Simulation summary

Within DFT-PBEsol, NaCl-type HRb is found to have a volume of 26 Å³ per atom. Experimentally, HRb (Fm-3m) has a volume of 27.50 Å³/atom (diffraction).
Within vdW-DF2, an atomically thin sheet of Janus SSeSn (P3m1, trigonal) (1L nanosheet) (remark: doubtful) is found to have an EA of 5.6 eV.
ordered BiSeI₀.₇₅Br₀.₂₅ (Pm, monoclinic) was studied in PET-OMAD-S (machine-learned potential), where its heat of formation equals -0.5 eV/atom.
Within DFT-PBEsol, CdHfAs2O8 (I-4m2) is found to have a low-frequency dielectric constant of 12.